Formula & Space group & Case & Functional & Result & expt. \\
\hline
bismoclite (bismuth oxychloride) & - & neutral V_Cl defect, 24-site supercell & r²SCAN+D3(BJ) & calculated widest gap near the Fermi level 2.584 eV; calculated gap between filled and empty levels 0.000 eV & undoped BiOCl (P4/nmm): band gap = 3.29 eV (powder, optical absorption edge) \\
Sc4CSe3 & Cmmm & - & BLYP & density of states within about 0.4 eV of the Fermi level 0.424 states/eV per atom & - \\
TaSrNO2 & I4cm & - & HSE & formation energy -2.50 eV per atom & - \\
Ga2ScF9 & P-3m1 & - & LDA & mean electron effective mass 0.56 electron masses & - \\